DFT results

In6SbAs2P3 [P31m]
functional: HSE06
remark: doubtful: it includes the strain energy of another functional's geometry
energy of mixing from In2AsP and In2SbP in the P3m1 structure: 1.552 meV/atom

Ga2AlP2As [Cm], (010) face, thickness t = 7.8 Å
functional: HSE06
calculated smallest direct gap: 2.108 eV

Zn3SeTe2 [P3m1]
functional: Stillinger-Weber (force field)
volume: 26.5 Å³ per atom

Y3GaAlN5 [Cm]
functional: r2SCAN+rVV10
calculated band gap: 1.40 eV

In [Im-3m], (001) surface, 11.2 Å film
functional: GGA-PBEsol
work function: 3.92 eV
expt.: In (I4/mmm): work function 4.12 eV

YInN2 [R-3m], point defect O_N, 1-in-14 replacement
functional: GGA-PBEsol
lattice constant a: 3.406 Å
lattice constant c: 16.10 Å
mean distance from the doped site to its 6 nearest neighbours: 2.438 Å
change in volume per atom: 0.829 %

Rb5H4Cl [I4/mmm]
functional: r²SCAN
remark: doubtful: it includes the strain energy of another functional's geometry
energy of formation: -0.58 eV per atom

Ga6Te5Se, 2D slab
functional: GGA-PBE
energy of formation: -0.39 eV per atom